Calculated properties

As measured, SiC (P3m1) has a volume of 10.34 Å³/atom (diffraction). 21R-silicon carbide was studied in Tersoff (force field), where its cell volume per atom equals 10.4 Å³/atom.

GeMgO2 (space group I4mm) was studied in r2SCAN+D3(BJ), where its ΔE_f equals -1.95 eV per atom.

V5CoSi2 (space group P-4m2) was studied in PET-OMat-S (machine-learned potential), where its VRH shear modulus G equals 96.78 GPa, its Young's modulus E in the Hill approximation equals 248.2 GPa, its single-crystal elastic constant C11 equals 318.4 GPa, its single-crystal elastic constant C12 equals 135.6 GPa, its single-crystal elastic constant C13 equals 103.1 GPa and its single-crystal elastic constant C33 equals 390.5 GPa.

Within MGGAC, Li2ScMnSe4 (space group P2/m) is found to have a magnetic moment per atom of 0.50 Bohr magnetons per atom.

Within r2SCAN, CdPb4Te5 (space group C2/m) is found to have a m_h* (harmonic average over directions) of 0.170 m_e.

AlCu2O4V (space group P-3m1) was studied in LDA, where its magnetic moment per atom equals 0.18 Bohr magnetons per atom.

AgCu4Pt2Ru (space group R-3m) (+1% equibiaxial strain in (11-20)) was studied in PBEsol, where its electronic DOS in a window of about ±0.2 eV centered on the Fermi energy equals 0.745 states/eV per atom, its spin polarisation near the Fermi level equals -22.76 %, its maximum atom-resolved spin moment equals 1.318 Bohr magnetons, its E_strain equals 2.330 meV/atom and its average in-plane normal stress (+ tensile, − compressive) equals 3.162 GPa.

Within HSE06, AsGa5InSb5 (space group P3m1) is found to have a calculated minimum direct band gap of 0.611 eV.